DFT results

Co1 Fe6 Pt1 in P4/mmm, no. 123
functional: GGA-PBE
density of states within about 0.2 eV of the Fermi energy: 0.626 states/eV per atom
spin polarization P close to the Fermi level: -35.35 %
maximum atom-resolved spin moment: 2.714 Bohr magnetons

Al1 O4 Ta1 in I-4m2, no. 119
functional: PBE0
computed energy gap: 4.47 eV

Pt1 Ru11 in Pmm2, no. 25, under uniaxial strain of +0.75% in the [100] direction
functional: r²SCAN
density of states within about 0.4 eV of the Fermi energy: 0.843 states/eV per atom
strain energy E_s: 1.124 meV per atom
longitudinal stress in uniaxial tension (+) or compression (−): 3.465 GPa

ordered Ba0.5Ca0.5TiO3 in Pmm2, no. 25
functional: r²SCAN+rVV10
remark: doubtful: it includes the strain energy of another functional's geometry
formation energy: -3.50 eV per atom

Cd8S7Se in P3m1
functional: vdW-DF2
average electron effective mass: 0.08 m_e

Ge1 N2 Zn1 in P2_1/c, no. 14
functional: PET-OMat-S (machine-learned potential)
atomic volume: 12.4 A^3/atom
experiment: Ge1 N2 Zn1 (Pna21): volume 11.40 Å³/atom (diffraction)

B1 HfC
functional: r²SCAN
remark: without LO-TO splitting
highest Γ-point phonon frequency: 420 cm^-1

Fe4 Mn1 in I4/mmm, no. 139, +2% isotropic strain within the (001) plane
functional: GGA-PBE
remark: doubtful
computed energy gap: 0.00 eV

ordered Ga0.4Al0.6P in I-4m2, no. 119, pressurized to 6 GPa
functional: r²SCAN
atomic volume: 19.2 A^3/atom

Bi2 Sb1 Te3 in P-3m1, no. 164
functional: PET-OMat-S (machine-learned potential)
remark: doubtful: it relaxed to a cell whose proportions differ from the given one's by over 8%; without LO-TO splitting
highest Γ-point phonon frequency: 113 cm^-1

ordered Hf0.6Zr0.4O2 in R-3m, no. 166, under biaxial strain of +4.5% in the (10-10) plane, other dimensions fixed
functional: GGA-PBEsol
mean nearest-neighbor separation: 2.204 Å
min. O–1NN distance: 2.195 Å
first-shell O bond distance (max.): 2.306 Å

Sb1 Te4 V1 in P6_3/mmc, no. 194
functional: PBE+D3(BJ)
magnetic moment: 0.19 μB per atom

Hf2 O7 Sb2 in Fd-3m, no. 227
functional: RPBE
hole effective mass (harmonic mean over directions): 1.832 m_e

TiVMoSi6 in P2
functional: GGA-PBE
atomic volume: 13.5 A^3/atom

Pb1 Re1 S2 Se2 in P3m1, no. 156, pressurized to 3 GPa
functional: LDA
density of states within about 0.2 eV of the Fermi energy: 0.890 states/eV per atom

Ag1 S3 Ta1 in R3c, no. 161
functional: GGA-PBEsol
remark: doubtful
orientationally averaged electronic relative permittivity ε_r,∞: 18.21
zero-frequency electronic refractive index (directional average): 4.267